Computed values

trigonal W-Mo compound W₂Mo (P3̄m1), (101̄0)-oriented surface, d_slab = 3.8 Å | EAM (force field) | surface energy: 3.0 J/m^2
trigonal indium gallium aluminum nitride In₂GaAlN₄ (P3m1), neutral Al-on-Ga antisite defect, pure-element reservoirs, 32-atom supercell | r²SCAN | E_form: -1.8 eV
ScIn2Al3N6 (P3m1) | MACE-MPA-0 (machine-learned potential) | ΔH_mix relative to InAlN₂ (P3m1) and ScAlN₂ (P3m1): -1.416 meV per atom
monoclinic Ni-In-Bi compound Ni₃In₂Bi₂ (C2/m), (0 0 1)-oriented surface, d_slab = 15.4 Å | PBE | N(E) within ~0.2 eV of EF: 0.505 states/eV per atom
K4TaBiSb2O12 (I4/mmm) | PBE | calculated density: 6.011 g/cm³ | average distance from each atom to its closest neighbor: 2.177 Å | unit-cell parameter a: 5.772 Å | unit-cell edge length c: 16.28 Å | average distance between Ta and its 6 nearest neighbours: 1.994 Å | average distance between Bi and its 6 nearest neighbours: 2.108 Å
PtS2 (P-3m1), sheet, 1 layer | LDA | computed VBM–CBM gap: 1.7 eV [measured: PtS2 (1T layered, P-3m1): band gap = 1.03 eV (few layers, film, 3.8 nm, 77 K, STS)]
trigonal WSSe (P3̄m1), free-standing 2D crystal, 2-layer | HSE06@PBE | computed VBM–CBM gap: 1.6 eV [measured: WSSe (P3m1): optical gap = 1.84 eV (film, 1 layer, photoluminescence band centre)]
hexagonal CaHgOS (P6₃mc), Y atom occupying a Ca lattice site, at a (0001) biaxial strain of +1.6% (ordered structure's axes), site fraction 1/8 | PBEsol | unit-cell parameter a: 3.895 Å | unit-cell edge length c: 12.04 Å | mean dopant–neighbour distance over the 3 closest atoms: 2.202 Å | atomic volume change ΔΩ/Ω0: 0.289 %
orthorhombic Pd-Ni-Sn compound Pd₄Ni₂Sn₃ (Amm2) | TPSS (remark: doubtful: it includes the strain energy of another functional's geometry) | formation energy per atom: -0.4 eV atom⁻¹
rhombohedral HfZrCN (R3m), (112̄0)-oriented surface, d_slab = 8.1 Å | PBEsol | work function φ: 3.2 eV
monoclinic Y₂C₂IBr (Cm) | PBE+D3(BJ) | N(E) within ~0.2 eV of EF: 0.286 states/eV per atom
cuprite Cu₂O, (1 1 1)-oriented surface, d_slab = 7.3 Å | PBEsol | computed VBM–CBM gap: 0.6 eV [measured: bulk Cu2O (cuprite, Pn-3m): band gap = 2.17 eV]
rhombohedral Na₂NbSbO₆ (R3), neutral O monovacancy (3-fold site), 40 atoms per supercell | HSE06@PBE | computed maximum bandgap in the neighbourhood of the Fermi energy: 3.107 eV | computed electronic gap between occupied and empty levels: 3.107 eV
monoclinic Zn₃Cd₂S₄Se (Cm) | PBEsol | volume per atom: 22 A^3/atom
cubic Nb-In compound Nb₃In (Pm3̄n), Sn atom occupying an In lattice site, 1 of 8 replaced | PBEsol | unit-cell parameter a: 5.257 Å | mean dopant–neighbour distance over the 12 closest atoms: 2.930 Å | atomic volume change ΔΩ/Ω0: 0.005 %
trigonal tantalum niobium carbide Ta₂NbC₃ (P3̄m1), (101̄0)-oriented surface, d_slab = 5.4 Å | PBEsol | surface energy: 3.7 J/m^2